First-principles data

Task: estimate the r2SCANh result for barium calcium zinc oxide (Ba<sub>7</sub>CaZn<sub>16</sub>O<sub>24</sub>) in Fmmm.
Answer: volume per atom 13.0 Å3/atom

Q: What does r2SCAN+rVV10 give for Cu16Cd8ZrSn7Te32 in I-42m?
A: The volume per atom is 29.8 Å3/atom.

Q: What does r2SCAN+U give for titanium vanadium oxide (Ti<sub>2</sub>VO<sub>4</sub>) in Fdd2?
A: The volume per atom is 10.6 Å3/atom.

Q: What does r2SCAN give for RuAl<sub>16</sub>Ga<sub>7</sub>In<sub>8</sub>O<sub>48</sub> in C2?
A: The volume per atom is 11.6 Å3/atom.

Task: estimate the r2SCAN+U result for bismuth copper tantalum oxide (Bi<sub>7</sub>Cu<sub>16</sub>TaO<sub>32</sub>) in C2.
Answer: volume per atom 11.4 Å3/atom

Task: estimate the r2SCAN+rVV10 result for defect stannite ZnGa2Se4 in I-42m.
Answer: volume per atom 23.6 Å3/atom

Q: What does r2SCAN+rVV10 give for magnesium zinc selenide (MgZn<sub>4</sub>Se<sub>5</sub>) in P3m1?
A: The volume per atom is 23.2 Å3/atom.

Q: What does r2SCAN+rVV10 give for Ge(TeO3)2 in P21/c?
A: The volume per atom is 14.8 Å3/atom.
As measured, it has a volume of 14.81 Å³/atom (293 K, diffraction).